Computed values

Compound, Symmetry, Case, Theory, Remark, Result, lab value
Ni3B, Pnma, interstitial P, DFT (r2SCAN), -, change of the cell's net moment with one P atom added 0.00 μB, -
CuGdEuO₄ (102), No. 107, -, r2SCAN+U+rVV10, may be polar, surface energy 1.5 J/m², -
BiLa₂, No. 139, -, r2SCAN+rVV10, -, volume 34 Å³ per atom, -
AlLa₃S₆ (221), No. 36, -, DFT (r2SCAN), -, surface energy 0.6 J/m², -
bismuth orthoniobate (BiNbO₄), No. 60, -, G0W0 with spin-orbit coupling, -, theoretical band gap 3.6 eV, BiNbO4 (phase not stated): band gap 2.6 eV
Ti₅Si₃C (101̄0), No. 193, -, DFT (PBEsol), -, work function 4.6 eV, -
Ga₂SeS₅, No. 1, -, "r2SCAN+rVV10, without spin-orbit coupling, averaged at 300 K, over all directions", -, mean hole mass 1.68 mₑ, -
magnesium hafnate (MgHfO₃), No. 148, -, DFT (r2SCAN), -, hole self-trapping energy 0.795 eV; depth of the self-trapped hole's level 2.16 eV, -
VScB₄, No. 191, -, DFT (r2SCAN), -, energy of formation -0.9 eV per atom, -
SrCu, P63/mmc, -, vdW-DF-cx, -, energy of formation -0.1 eV per atom, -
ZrW2O8, P213, start: r²SCAN, GW (G0W0@r2SCAN), -, theoretical band gap 6.1 eV, band gap 4.0 eV (powder)
BeZn₄S₅, No. 119, -, r2SCAN+rVV10, -, density 3.90 g/cm³; energy above competing phases 20 meV/atom; cohesive energy 3.59 eV/atom, -
antiperovskite Ca3BiN, Pm-3m, (110) surface, r2SCAN+rVV10, about 1.0 eV more on a face of like energy, semilocal electron affinity 1.19 eV; semilocal ionisation energy 1.88 eV, -
GaBe₂CuTe₄ (102), No. 121, -, DFT (r2SCAN), -, ionization potential 5.1 eV, -
FeNbO4, I41md, -, DFT (r2SCAN), -, bulk modulus 211 GPa, -
AlFe₃Ge (0001), No. 166, -, DFT (r2SCAN), -, work function 5.0 eV, -
PrIO5, C2/c, -, DFT (r2SCAN), 4f moments left out, net moment 0.0 μB per atom, -
VTiP (101), No. 62, -, DFT (r2SCAN), -, work function 3.8 eV, -
Sc2GeO5, C2/c, -, hybrid DFT (HSE06), -, theoretical least direct gap 6.18 eV, -
lanthanum(III) molybdate (La₂Mo₃O₁₂), No. 15, (010) surface, DFT (r2SCAN), -, surface energy 0.5 J/m², -
InCd₂AgS₄, No. 8, -, "HSE06 with spin-orbit coupling where it matters, at 300 K", -, density-of-states mass of the holes in HSE06 1.97 mₑ, -
Ta₂InSe₂S₂, No. 44, -, DFT (r2SCAN), -, energy of formation -1.0 eV per atom, -
SbTeO₃Cl (100), No. 62, -, r2SCAN+D4, -, ionization potential 6.6 eV, -
Ho3Cu3Sb4, I-43d, (321) surface, DFT (r2SCAN), may be polar, surface energy 1.1 J/m², -
IrRh₃La₆, No. 11, -, r2SCAN+rVV10, -, energy of formation -0.6 eV per atom, -
sodium hexafluoroindate (Na₃InF₆), No. 14, -, DD-RSH-CAM, -, theoretical band gap by DD-RSH-CAM 12.21 eV, -
spinel zinc chromite (311), -, -, DFT (r2SCAN), may be polar, surface energy 1.9 J/m², -
OsHf₁₅Ge₁₆, No. 8, -, DFT (PBEsol), -, shear modulus 59 GPa; Young's modulus 156 GPa, -
Nb₄N₅, No. 87, compare: elements, DFT-LDA, -, volume in LDA 10.85 Å³ per atom; formation energy in LDA -1.429 eV per atom, volume 11.28 Å³/atom (diffraction)
Bi₄Au₂Ba, No. 136, -, r2SCAN+rVV10, -, net moment 0.0 μB per atom, -
SrAuGa, Imm2, -, r2SCAN+rVV10, -, bulk modulus 57 GPa, -
Ge₇TaTe₁₆, No. 82, -, r2SCAN+rVV10, -, density 5.59 g/cm³; energy above competing phases 89 meV/atom; cohesive energy 3.21 eV/atom, -